DFT results

AgInAl5 (space group P4/mmm) (at the lattice parameters of AgInGa5) was studied in r²SCAN+SOC, where its density of states within about 0.2 eV of the Fermi level equals 0.349 states/eV per atom. In2Al3N4P (space group I-4m2) was studied in LDA, where its density of states within about 0.2 eV of the Fermi level equals 0.064 states/eV per atom. Within HSE12s, Mo5Co3Ni2 (space group Cm) (at 10 GPa) is found to have a density of states within about 0.2 eV of the Fermi level of 0.550 states/eV per atom. Within PBEsol, PtAuAs2 (space group P-3m1) is found to have a density of states within about 0.2 eV of the Fermi level of 0.460 states/eV per atom and a mean Fermi velocity of 5.977 10⁵ m/s. Within r2SCAN, Lu3HfN4 (space group Cmmm) is found to have a density of states within about 0.2 eV of the Fermi level of 0.125 states/eV per atom. Ca3ScNSb2 (space group Immm) (uniaxial ε_[010] = +1%, ε⊥ = 0) was studied in PBEsol, where its density of states within about 0.2 eV of the Fermi level equals 0.040 states/eV per atom, its energy relative to the unstrained cell equals 0.909 meV/atom and its uniaxial stress, positive in tension equals 1.317 GPa. Within rev-vdW-DF2, Al2B3N3As2 (space group R3m) (at the lattice parameters of Al2B3N3P2) is found to have a density of states within about 0.2 eV of the Fermi level of 0.132 states/eV per atom. Within HSE06, FeAuSb4 (space group P2/m) is found to have a density of states within about 0.2 eV of the Fermi level of 0.230 states/eV per atom. Within HSE06, W (space group Im-3m) (-1.5% uniaxial strain along [110]) is found to have a density of states within about 0.2 eV of the Fermi level of 0.284 states/eV per atom and a mean Fermi velocity of 10.26 10⁵ m/s. Ti4NiAg (space group P4/mmm) (+2% (110) biaxial strain) was studied in rev-vdW-DF2, where its density of states within about 0.2 eV of the Fermi level equals 0.772 states/eV per atom. Within r²SCAN+D3(BJ), TaHf2Se6 (space group C2/m) is found to have a density of states within about 0.2 eV of the Fermi level of 0.309 states/eV per atom. CrTi2NbN4 (space group R3m) (at the lattice parameters of CrV2NbN4) was studied in PBEsol, where its density of states within about 0.2 eV of the Fermi level equals 0.399 states/eV per atom, its spin polarisation near the Fermi level equals -1.77 % and its largest spin moment on one atom equals 1.981 μB. Within PBEsol, CaCrF6 (space group Fm-3m) (on the lattice of CaTiF6) is found to have a density of states within about 0.2 eV of the Fermi level of 0.946 states/eV per atom, a spin polarisation near the Fermi level of 100 % and a largest spin moment on one atom of 1.894 μB. ordered MnCl0.5I2.5 (space group Amm2) was studied in LDA, where its density of states within about 0.2 eV of the Fermi level equals 0.722 states/eV per atom, its spin polarisation near the Fermi level equals 89.77 % and its largest spin moment on one atom equals 3.881 μB. Within PBEsol, URhIn (space group P-62m) (+1.5% biaxial strain in (0001), no Poisson relaxation) is found to have a density of states within about 0.2 eV of the Fermi level of 2.160 states/eV per atom, a spin polarisation near the Fermi level of 58.58 %, a largest spin moment on one atom of 1.778 μB, an energy relative to the unstrained cell of 7.727 meV/atom and a mean in-plane stress, positive in tension of 3.699 GPa. Within r²SCAN+SOC, Ti2InAl (space group P4/mmm) (+0.8% biaxial strain in the (100) plane) is found to have a density of states within about 0.2 eV of the Fermi level of 0.745 states/eV per atom, a mean Fermi velocity of 3.395 10⁵ m/s, an energy relative to the unstrained cell of 1.688 meV/atom and a mean in-plane stress, positive in tension of 1.856 GPa. Pd2AuIn (space group P4/mmm) was studied in r2SCAN, where its density of states within about 0.2 eV of the Fermi level equals 0.176 states/eV per atom, its mean Fermi velocity equals 6.248 10⁵ m/s, its shear modulus (Hill average) equals 56.58 GPa, its Young's modulus (Hill average) equals 151.3 GPa, its elastic constant C11 equals 211.6 GPa and its elastic constant C12 equals 118.4 GPa. Mn2C (space group Pnnm) (+0.8% uniaxial strain along [010]) was studied in SCAN, where its density of states within about 0.2 eV of the Fermi level equals 0.455 states/eV per atom, its spin polarisation near the Fermi level equals -16.72 % and its largest spin moment on one atom equals 2.750 μB. Within LDA, Nb6GaSn (space group Pm-3) (at the lattice parameters of Nb6AlGa) is found to have a density of states within about 0.2 eV of the Fermi level of 1.462 states/eV per atom. Sc4Co2NiZn (space group R-3m) was studied in PBEsol, where its density of states within about 0.2 eV of the Fermi level equals 0.695 states/eV per atom, its shear modulus (Hill average) equals 47.73 GPa, its Young's modulus (Hill average) equals 125.8 GPa, its elastic constant C11 equals 178.8 GPa, its elastic constant C12 equals 86.46 GPa and its elastic constant C13 equals 81.60 GPa. InNi4Ga3 (space group R-3m) was studied in r2SCAN, where its density of states within about 0.2 eV of the Fermi level equals 0.429 states/eV per atom. UCoP2 (space group P4/nmm) (+1% strain applied along the [001] axis) was studied in MGGAC, where its density of states within about 0.2 eV of the Fermi level equals 0.649 states/eV per atom, its spin polarisation near the Fermi level equals 68.96 % and its largest spin moment on one atom equals 1.911 μB. Within AM05+SOC, Sr2MnReO6 (space group Fm-3m) (external pressure of 16 GPa) (remark: doubtful) is found to have a density of states within about 0.2 eV of the Fermi level of 0.333 states/eV per atom, a largest spin moment on one atom of 2.331 μB and a largest orbital moment on one atom, in size of 0.069 μB. Within PBEsol, Ni2B (space group I4/mcm) (shear strain of +6.75% between the [001] and [100] directions) is found to have a density of states within about 0.2 eV of the Fermi level of 0.608 states/eV per atom, an energy relative to the unstrained cell of 12.02 meV/atom and a shear stress of 6.777 GPa. NiAu (space group Pm-3m) was studied in r2SCAN, where its density of states within about 0.2 eV of the Fermi level equals 1.241 states/eV per atom and its mean Fermi velocity equals 2.536 10⁵ m/s. Within r²SCAN+SOC, WMo5N3 (space group P3m1) is found to have a density of states within about 0.2 eV of the Fermi level of 0.523 states/eV per atom. IrCoAl2 (space group P4/mmm) (+1% (001) biaxial strain) was studied in r²SCAN+SOC, where its density of states within about 0.2 eV of the Fermi level equals 0.203 states/eV per atom, its largest spin moment on one atom equals 0.644 μB and its largest orbital moment on one atom, in size equals 0.020 μB. CaMn2P2 (space group I4/mmm) (-1% biaxial strain in the (001) plane) was studied in LDA, where its density of states within about 0.2 eV of the Fermi level equals 0.778 states/eV per atom, its spin polarisation near the Fermi level equals -28.49 % and its largest spin moment on one atom equals 0.951 μB. As measured, CaMn2P2 (P-3m1) has an ordered moment of 4.2 μB (for Mn, give or take 0.5, at a low temperature, by neutron diffraction, on a single crystal). WNi2Zn3 (space group P4/mmm) was studied in PBEsol, where its density of states within about 0.2 eV of the Fermi level equals 0.434 states/eV per atom, its shear modulus (Hill average) equals 73.32 GPa, its Young's modulus (Hill average) equals 194.4 GPa, its elastic constant C11 equals 326.3 GPa, its elastic constant C12 equals 96.69 GPa and its elastic constant C13 equals 156.2 GPa. Co2PdGeSi2 (space group P4/mmm) was studied in r2SCAN, where its density of states within about 0.2 eV of the Fermi level equals 0.351 states/eV per atom, its spin polarisation near the Fermi level equals -6.80 % and its largest spin moment on one atom equals 0.784 μB. V2MoGe (space group Ama2) was studied in PBEsol, where its density of states within about 0.2 eV of the Fermi level equals 0.678 states/eV per atom. Within vdW-DF2, Hf2SnO (space group Fdd2) (external pressure of 8 GPa) is found to have a density of states within about 0.2 eV of the Fermi level of 0.279 states/eV per atom.